DFT results

Crystal	Space group	System	Functional	Remark	Result	experiment
MgCdZn2S4 (magnesium cadmium zinc sulfide)	I-42m	-	PBEsol	-	mean atomic volume 21.3 Å³ per atom	-
WAl intermetallic	Pmma	-	PBEsol	-	mean atomic volume 15.1 Å³ per atom	-
AgZnIn2 intermetallic	Amm2	-	mBEEF	-	density of states within about 0.2 eV of the Fermi energy 0.302 states/eV per atom; ⟨v_F⟩ 12.29 10⁵ m/s	-
SnCdHg3S5 (tin cadmium mercury sulfide)	R3m	-	rSCAN	doubtful: it includes the strain energy of another functional's geometry	E_f -0.30 eV per atom	-
chalcopyrite AgAlSe2	I-42d	-1% uniaxial deformation along [100]	r2SCAN	-	total (electronic + ionic) dielectric constant 8.4	-
MoPt intermetallic	P2_1/m	-	PBEsol	-	mean atomic volume 15.1 Å³ per atom	-
Li2Ga	Cmcm	-	SevenNet-0 (machine-learned potential)	-	mean atomic volume 15.5 Å³ per atom	volume 15.83 Å³/atom (diffraction)
In2AlGa3As6 (indium aluminum gallium arsenide)	P1	-	r2SCAN	-	mean atomic volume 24.5 Å³ per atom	-
InGa7Se6S2	P3m1	+1% uniaxial deformation along [11-20]	r²SCAN+D3(BJ)	-	cell parameter a 3.744 Å; c 32.05 Å; crystallographic density D_x 4.839 g/cm3; average distance from each atom to its closest neighbor 2.444 Å; shortest Ga nearest-neighbour distance 2.373 Å; maximum distance from Ga to its first-shell neighbors 2.606 Å	-
Na2Li2HfO4 (sodium lithium hafnium oxide)	C2/m	-	PBEsol	doubtful	harmonic mean of the directional hole effective masses 1.345 m_e	-
ordered Sn0.25Ge0.75	R-3m	-	HSE06	-	E_f 0.05 eV per atom	-
MgTe	Fm-3m	-	PBEsol	-	highest Γ-point phonon frequency of the simulation cell 179.2 cm-1	-